{"formula": "NaB₁₅", "sg": "Imma", "xc": "MS2", "volume [Å³ per atom]": 8, "experiment": "volume 7.92 Å³/atom (diffraction)"}